First-principles data

Formula; Space group; Case; Functional; Remark; Energy of formation [eV per atom]; lab value
Ir2GaBi; P-6m2; -; r²SCAN; doubtful: it includes the strain energy of another functional's geometry; -0.05; -
Hf3SiO8; Immm; -; GGA-PBEsol; -; -3.33; -
Fe3CoNi8; Pmmm; -; r²SCAN; doubtful: it includes the strain energy of another functional's geometry; -0.12; -
ordered Hf₀.₅Zr₀.₅N; Pmmn; -; GGA-PBEsol; doubtful: it includes the strain energy of another functional's geometry; -1.92; -
Zr₄VC₅; R-3m; -; GGA-PBEsol; -; -0.79; -
CdSnSTe; P4/mmm; -; r²SCAN; -; -0.33; -
Ga3AlP4; P-4m2; -; PBEsol+D3; -; -0.44; -
Bi2Sb2Se3STe2; Cm; -; PET-OMAD-S+D3(BJ) (machine-learned potential); -; -0.25; -
ordered Ba₀.₅Sr₀.₅ZrO₃; P4/mmm; -; r²SCAN; -; -3.62; -
Sn5C3; P-43m; -; PET-OMat-S (machine-learned potential); -; 0.92; -
Sc2YGaSiO8; Cm; -; MACE-MPA-0 (machine-learned potential); -; -2.98; -
LiZn₂; P6/mmm; -; PET-OMat-S (machine-learned potential); -; -0.19; -
wurtzite CuI; P63mc; -; PBE+D2; -; -0.31; CuI (marshite, F-43m): formation enthalpy -67.8 kJ/mol (298 K)
Sc₂Al₃BN₆; P3m1; -; GGA-PBE; -; -1.15; -
ordered AlP₀.₅As₀.₅; P-4m2; -; PBE+D4; -; -0.51; -
4H-ZnS; -; started as P63mc (form 1); r²SCAN; doubtful: it includes the strain energy of another functional's geometry; -0.98; ZnS (F-43m): formation enthalpy -206 kJ/mol (298 K, thermochemical tables)
Fe₂Co₄InSb; R-3m; -; GGA-PBE; -; 0.05; -
Al3V3N8; P-6; -; AM05; doubtful: it includes the strain energy of another functional's geometry; -1.00; -
CsCl-type LiPd; Pm-3m; -; GGA-PBE; -; -0.42; -
HfTe₂; Fd-3m; -; GGA-PBEsol; -; -0.78; -
HgCrSbO4; Pnma; -; PBE+U; -; -1.37; -
GeS₂; P4₂/nmc; -; PET-OMAD-S (machine-learned potential); doubtful: it includes the strain energy of another functional's geometry; -0.31; GeS2 (P21/c): formation enthalpy -125 kJ/mol (at 298 K, by fluorine bomb calorimetry)
IrNi3Cu2Al4; P3m1; -; PET-OMat-S (machine-learned potential); -; -0.39; -
dolomite-type MgB₂SnO₆; -; -; LDA; -; -2.53; -